When Sc substituting for W in NiWO4 (P2/c) (1 in 4) is calculated with B3LYP (remark: not the ground state; doubtful), the calculated largest spacing between adjacent energy levels near the Fermi level is 1.515 eV and the calculated gap between the highest occupied and lowest unoccupied levels is 1.515 eV. When undoped NiWO4 (monoclinic wolframite, P2/c) is measured, the band gap is 3.0 eV (powder, 300 K, optical absorption).

When substitutional B on the C site (BC) (site 6 of 6) in trigonal Al2 C6 Hf1 Nb7 (P3m1, trigonal) (16.7% B) is calculated with HSE06, the DOS within ~0.4 eV of EF is 0.185 states/eV per atom.

When GaInSe3 (Cmc21) is calculated with SevenNet-0+D3(BJ) (machine-learned potential), the compression modulus is 32 GPa.

We ran PET-OMat-S (machine-learned potential) on substitutional Ge on the Si site (GeSi) in tetragonal Ca1 La2 Si2 (P4/mbm, tetragonal) (1 in 12) and found that its ΔE_sub is -0.29 eV.

We ran r2SCAN on the neutral Pt vacancy (VPt) in half-Heusler YbPtSb (24-atom cell, from the pure elements) and found that its E_form is 1.07 eV.

When the neutral K vacancy (VK) in orthorhombic Ag1 K1 O2 (Pmmm, orthorhombic) (32-atom cell, from the pure elements) is calculated with r2SCAN, the E_form is 3.91 eV.

When orthorhombic Al1 Cu5 Ni2 (Pbam, orthorhombic) is calculated with r2SCAN, the unit-cell parameter a is 5.070 Å, the b lattice parameter is 10.12 Å and the unit-cell parameter c is 3.543 Å.

We ran HSE06 on monoclinic Au2 O3 Si1 (Cc, monoclinic) and found that its calculated Eg is 2.27 eV.

When substitutional Cd on the Cu site (CdCu) in tetragonal Cu1 Fe3 Rh4 (P4/mmm, tetragonal) (1 in 4) is calculated with PBEsol, the DOS within ~0.4 eV of EF is 0.888 states/eV per atom, the DOS spin polarization near EF is -7.71 %, the total spin magnetic moment of the cell is 52.41 μB and the largest atomic spin magnetic moment is 3.235 μB.

When substitutional Sr on the In site (SrIn) in chalcopyrite copper indium telluride (1 in 8) is calculated with PBEsol, the calculated gap between the highest occupied and lowest unoccupied levels is 0.000 eV.

We ran HSE06 on orthorhombic Ge2 La1 Ni1(001) (Cmcm, orthorhombic) (6.3 Å film) and found that its work function φ is 3.86 eV.

When substitutional Pt on the Ni site (PtNi) in trigonal Al2 Cu8 Ni1 Ru1 (P3m1, trigonal) (1 in 4) is calculated with r2SCAN+rVV10, the ΔE_sub is -0.34 eV.

We ran HSE06 on substitutional S on the Cl site (SCl) (1-fold site) in tetragonal Cl2 Cu1 H4 O4 Pb2 (P4mm, tetragonal) (1 in 4) and found that its calculated largest spacing between adjacent energy levels near the Fermi level is 1.071 eV, its calculated gap between the highest occupied and lowest unoccupied levels is 1.071 eV, its total spin magnetic moment of the cell is 3 μB and its largest atomic spin magnetic moment is 0.822 μB.

We ran vdW-DF3-opt1 on substitutional Pb on the Sn site (PbSn) (site 1 of 2) in orthorhombic ordered Sn₀.₂₅Si₀.₂₅Ge₀.₅ (Pmc2₁, orthorhombic) (1 in 8) (remark: doubtful: it includes the strain energy of another functional's geometry) and found that its ΔE_sub is 0.61 eV.

When neutral antisite Cu on the Ti sublattice (CuTi) in rhombohedral Cr1 Cu2 S8 Ti3 (R-3m, rhombohedral) (28-atom cell) is calculated with HSE06 (remark: not the ground state; doubtful), the DOS spin polarization near EF is 14.82 % and the total spin magnetic moment of the cell is 4.849 μB.

We ran TM on a sheet of Hf3S2SeTe3 (P31m) (3 layers) (remark: doubtful) and found that its work function φ is 4.70 eV.

When a neutral Al vacancy in Cr6AlP (Pm-3) (32-atom cell, from the pure elements) is calculated with PBEsol, the E_form is 2.78 eV.

We ran r2SCAN on monoclinic hafnium disilicide (C2/c, monoclinic) and found that its unit-cell parameter a is 3.656 Å, its b lattice parameter is 14.60 Å and its unit-cell parameter c is 3.637 Å.

We ran rMS-RPBEl on the (110) surface of VTiSi4 (F222) (6.0 Å film) and found that its magnetic moment is 0.23 μB/atom.

We ran r2SCAN50 on substitutional Hf on the Al site (HfAl) in chalcopyrite silver aluminium telluride (1 in 10) (remark: doubtful) and found that its calculated largest spacing between adjacent energy levels near the Fermi level is 3.694 eV. In experiments on undoped AgAlTe2 (I-42d), the band gap is 2.3 eV.

When substitutional Ir on the Cu site (IrCu) in stannite copper cadmium tin selenide (I-42m, tetragonal) (1 in 8) is calculated with WC (remark: doubtful: the moment doesn't fit the electron count, so bands are partly filled on this k-mesh), the total spin magnetic moment of the cell is 0.623 μB and the largest atomic spin magnetic moment is 0.265 μB.

When orthorhombic Cd2 Se1 Te2 Zn1(010) (Cmc2₁, orthorhombic) (3.8 Å film) is calculated with PBEsol, the calculated minimum direct band gap is 1.891 eV.

We ran PBEsol on substitutional Ge on the Al site (GeAl) (site 1 of 5) in trigonal Al5 As1 In1 Sb5 (P3m1, trigonal) (1 in 20) (remark: doubtful: the moment doesn't fit the electron count, so bands are partly filled on this k-mesh) and found that its total spin magnetic moment of the cell is 0.556 μB and its largest atomic spin magnetic moment is 0.083 μB.

When trigonal ordered GaP₀.₂₅As₀.₅Sb₀.₂₅ (P3m1, trigonal) is calculated with r2SCAN, the unit-cell parameter a is 4.040 Å and the unit-cell parameter c is 26.67 Å.

When tetragonal Al1 Au2 Ca1 Ga1(100) (P4/nmm, tetragonal) (6.5 Å film) is calculated with optPBE-vdW, the work function φ is 4.06 eV.

When monoclinic ordered KIrTe₁.₅Se₀.₅ (Cm, monoclinic) is calculated with HLE17 (remark: doubtful), the reciprocal of the direction-averaged inverse hole effective mass is 1.376 m0.

We ran HISS on Ga3Al5As7Sb (Cm) and found that its calculated largest spacing between adjacent energy levels near the Fermi level is 1.976 eV and its calculated gap between the highest occupied and lowest unoccupied levels is 1.976 eV.

When substitutional Sb on the As site (SbAs) (8-fold site) in monoclinic tungsten diarsenide (C2/m, monoclinic) (1 in 24) is calculated with r2SCAN, the unit-cell parameter a is 9.122 Å, the b lattice parameter is 3.362 Å, the unit-cell parameter c is 7.737 Å, the average of the 8 shortest interatomic distances from the doping site is 2.859 Å and the ΔV_atom/V_atom is 1.050 %.

We ran r2SCAN+rVV10 on the (001) surface of V7W2Mo2 (C2/m) (11.4 Å film) and found that its DOS within ~0.2 eV of EF is 0.906 states/eV per atom.

When monoclinic Bi1 La3 O3 (C2/m, monoclinic) is calculated with MACE-MPA-0+D3(BJ) (machine-learned potential), the volume is 22.0 Å³/atom.

When rhombohedral Cd3 S3 Te4 Zn4 (R3m, rhombohedral) is calculated with r2SCAN, the unit-cell parameter a is 4.235 Å and the unit-cell parameter c is 73.48 Å.

When the neutral Ir vacancy (VIr) in orthorhombic Ir1 Rh1 (Pmmn, orthorhombic) (32-atom cell, Ir-rich) is calculated with HSE06 (remark: doubtful: it includes the strain energy of another functional's geometry), the E_form is 2.23 eV.